With HSE06, we obtain for AlCu2InS2Se2 (C2, monoclinic) a calculated minimum direct energy gap of 1.74 eV and a calculated band gap with SOC of 1.70 eV.

With r2SCAN+rVV10, we obtain for Ga4Se3 (Pnnm, orthorhombic) a calculated minimum direct energy gap of 0.83 eV.

With HSE06, we obtain for BaC2CaO6 (P2_1/m, monoclinic) a calculated minimum direct energy gap of 6.76 eV and a calculated band gap with SOC of 6.72 eV.

Calculations on Sr3MgTa2O9 (P-3m1) with r2SCAN yield a calculated minimum direct energy gap of 4.09 eV.

Measurements on Cu8GeS6 (Pmn21) find a density of 5.28 g/cm³ (theoretical density from X-ray cell). Calculations on low-temperature argyrodite Cu8GeS6 with HSEsol yield a calculated minimum direct energy gap of 1.82 eV, a ρ_calc of 5.52 g/cm³ and an energy relative to competing phases of 16 meV per atom.

With HSE06, we obtain for Hg2ZnS3 (Cmc21) a calculated minimum direct energy gap of 1.26 eV.

Calculations on Mg2ZnO3 (P-3m1) with HSE06 yield a calculated minimum direct energy gap of 5.11 eV.

Calculations on La2O5Sr2 (Cmce, orthorhombic) with PBE0 yield a calculated minimum direct energy gap of 5.69 eV, a calculated band gap with SOC of 5.65 eV, a ρ_calc of 6.20 g/cm³ and an energy relative to competing phases of 82 meV per atom.

Calculations on CaSiSr (Pnma, orthorhombic) with HSE06 yield a calculated minimum direct energy gap of 0.81 eV and a calculated band gap with SOC of 0.80 eV.

With HSE06, we obtain for Ca2F2O2 (C2/m, monoclinic) a calculated minimum direct energy gap of 6.29 eV.

Calculations on Mg6NiO8 (Fm-3m) with r2SCAN+U yield a calculated minimum direct energy gap of 2.42 eV.

With r2SCAN, we obtain for Ca2FP (Pmmn, orthorhombic) a calculated minimum direct energy gap of 1.45 eV.

Calculations on Al6Cd4O13 (I-43m, cubic) with HSE06 yield a calculated minimum direct energy gap of 4.01 eV and a calculated band gap with SOC of 3.92 eV.

Measurements on SrTe (Fm-3m) find a smallest direct gap of 3.6 eV (optical spectroscopy) and a density of 4.83 g/cm³ (rock-salt). With HSE06, we obtain for rock-salt SrTe (Fm-3m) a calculated minimum direct energy gap of 3.29 eV, a calculated band gap with SOC of 2.18 eV, a ρ_calc of 4.75 g/cm³ and an energy relative to competing phases of -319 meV per atom.

With HSE06, we obtain for S2Sc (C2/m, monoclinic) a calculated minimum direct energy gap of 2.38 eV.

With HSE06, we obtain for BeMgP4Si2 (I-4, tetragonal) a calculated minimum direct energy gap of 1.96 eV.

Calculations on O8Sr6Zr (Fm-3m, cubic) with HSE06 yield a calculated minimum direct energy gap of 5.32 eV and a calculated band gap with SOC of 5.29 eV.

Calculations on GeHgNa2Te4 (I-42m, tetragonal) with HSE06 yield a calculated minimum direct energy gap of 0.57 eV.

Calculations on B2MgMnO5 (P-1, triclinic) with r2SCAN+U yield a calculated minimum direct energy gap of 4.12 eV.

Calculations on F6Rb3Rh (Fm-3m, cubic) with HSE06 yield a calculated minimum direct energy gap of 4.79 eV.

With r2SCAN+U, we obtain for FeGaLa2O6 (P2_1/c, monoclinic) a calculated minimum direct energy gap of 2.41 eV.

With HSE06, we obtain for La3BiO6 (C2/m) a calculated minimum direct energy gap of 4.14 eV.

Calculations on OSSrZn (P6_3mc, hexagonal) with r2SCAN yield a calculated minimum direct energy gap of 3.13 eV.

Calculations on O7Si2Sr2Zn (P-42_1m, tetragonal) with r2SCAN0 yield a calculated minimum direct energy gap of 7.36 eV, a ρ_calc of 4.15 g/cm³ and an energy relative to competing phases of -26 meV per atom.

When O3PbSi (phase not stated) is measured, the density is 6.49 g/cm³ (given as specific gravity). With HSE06+D3, we obtain for O3PbSi (R-3, rhombohedral) a calculated minimum direct energy gap of 4.31 eV, a ρ_calc of 6.93 g/cm³ and an energy relative to competing phases of 71 meV per atom.

Calculations on lead-tin yellow type I (O4Pb2Sn) (P4_2/mbc, tetragonal) with HSE06 yield a calculated minimum direct energy gap of 3.32 eV, a ρ_calc of 8.01 g/cm³ and an energy relative to competing phases of -18 meV per atom.

With HSE06, we obtain for Ag2SiTe4Zn (I-4, tetragonal) a calculated minimum direct energy gap of 1.56 eV.

Calculations on Ag2Te3Zr (C2/m, monoclinic) with r2SCAN+rVV10 yield a calculated minimum direct energy gap of 0.69 eV.

Calculations on Mg3Te4Zn (I-42m, tetragonal) with HSE06 yield a calculated minimum direct energy gap of 2.92 eV, a ρ_calc of 4.13 g/cm³ and an energy relative to competing phases of 10 meV per atom.

Calculations on O9SrTi4 (Pmmn, orthorhombic) with HSE06 yield a calculated minimum direct energy gap of 4.73 eV.

With HSE06, we obtain for Ge2Te3 (R-3) a calculated minimum direct energy gap of 0.82 eV.

Experimentally, GeAs (C2/m) has a band gap of 0.8 eV (monoclinic layered, single crystal, 77 K, scanning tunnelling spectroscopy). With HSE06, we obtain for monoclinic GeAs (C2/m) a calculated minimum direct energy gap of 0.95 eV and a calculated band gap with SOC of 0.94 eV.